First-principles data

tetragonal ordered Fe3Sn0.5Ge0.5 [#123] by r²SCAN -> E_form 0.0 eV atom⁻¹
LaOF [F-43m] by HSE -> E_form -4.0 eV atom⁻¹ [measured: LaOF (R-3m): formation enthalpy -1211 kJ/mol (powder, 298 K, oxide melt drop solution calorimetry)]
tetragonal VZnGa2 [#123], spin-unpolarized by r2SCAN+rVV10 -> E_form -0.1 eV atom⁻¹
triclinic Ag12Zn11In12HfSe36 [#1] by r2SCAN+rVV10 -> E_form -0.6 eV atom⁻¹
cubic Nb3Mo [#225] by r²SCAN -> E_form -0.1 eV atom⁻¹
K2SnSb2Se6 [P-3] by r2SCAN+rVV10 -> E_form -0.7 eV atom⁻¹
trigonal Pb2As2Te5 [#164] by r2SCAN+rVV10 -> E_form -0.2 eV atom⁻¹
cubic Zr63Os [#229] by r²SCAN -> E_form 0.1 eV atom⁻¹
cubic ordered Mg0.25Hg0.75Te [#215] by SCAN -> E_form -0.4 eV atom⁻¹
rhombohedral CaZn7(O2)8 [#148] by r2SCANh -> E_form -1.0 eV atom⁻¹
orthorhombic La2Pd5Ga3 [#72] by r²SCAN -> E_form -0.8 eV atom⁻¹
monoclinic Nb18Si6C5P [#12], spin-unpolarized by r²SCAN -> E_form -0.7 eV atom⁻¹